Formula	Space group	System	experimental value	Method	Remark	Result
Ca<sub>3</sub>Sc<sub>2</sub>O<sub>6</sub>	#139	-	-	MACE-MPA-0 (machine-learned potential)	without LO-TO splitting	highest zone-center phonon 710 cm-1
TiPt<sub>6</sub>Si<sub>4</sub>	#187	-	-	mBEEF	-	formation energy -0.75 eV/atom
NbRu<sub>2</sub>Pt	#123	-	-	HSE06	-	theoretical band gap 0.00 eV
CuSnCl<sub>6</sub>	#148	-	-	PBEsol	without LO-TO splitting	highest zone-center phonon 284 cm-1
SrAlPdGe2	I-4m2	-	-	HSE06	-	formation energy -0.66 eV/atom
RhCo<sub>3</sub>Al<sub>4</sub>	#123	-	-	LDA	-	theoretical band gap 0.00 eV
GaAl<sub>2</sub>BN<sub>4</sub>	#82	under 9 GPa	-	HSE06	-	theoretical band gap 4.39 eV
MgY<sub>2</sub>O<sub>4</sub>	#227	-	-	HSE06	-	formation energy -3.29 eV/atom
2H-VTe<sub>2</sub>	-	-	VTe2 (C2/m): volume = 24.47 Å³/atom (diffraction)	r²SCAN+rVV10	-	volume 26.2 Å³/atom
CaYGaSi	Amm2	-	-	PBEsol	without LO-TO splitting	highest zone-center phonon 295 cm-1
NbVO<sub>5</sub>	#40	(001)-plane biaxial strain: +2.4%	-	PBEsol	-	static dielectric constant 12.2
Sr<sub>2</sub>CAs<sub>2</sub>ClBr	#8	-	-	HSE06	-	theoretical band gap 1.85 eV
Ba<sub>2</sub>CrNbS<sub>4</sub>O<sub>2</sub>	#139	-	-	r2SCAN	not the ground state	magnetic moment 0.30 μB/atom
HfMnIrRh	F-43m	-	-	HSE06	-	density of states within about 0.2 eV of the Fermi level 0.189 states/eV per atom; spin polarisation near the Fermi level 83.48 %; shear modulus (Hill average) 82.26 GPa; Young's modulus (Hill average) 217.0 GPa; elastic constant C11 264.8 GPa; elastic constant C12 167.8 GPa
Li<sub>4</sub>ZrS<sub>4</sub>	#121	-	-	HSE06	-	theoretical smallest direct gap 4.349 eV; hole mass (harmonic mean over directions) 1.580 m_e
Cd<sub>3</sub>HgZn<sub>2</sub>Te<sub>6</sub>	#156	under 1.5 GPa	-	Stillinger-Weber (force field)	-	volume 31.0 Å³/atom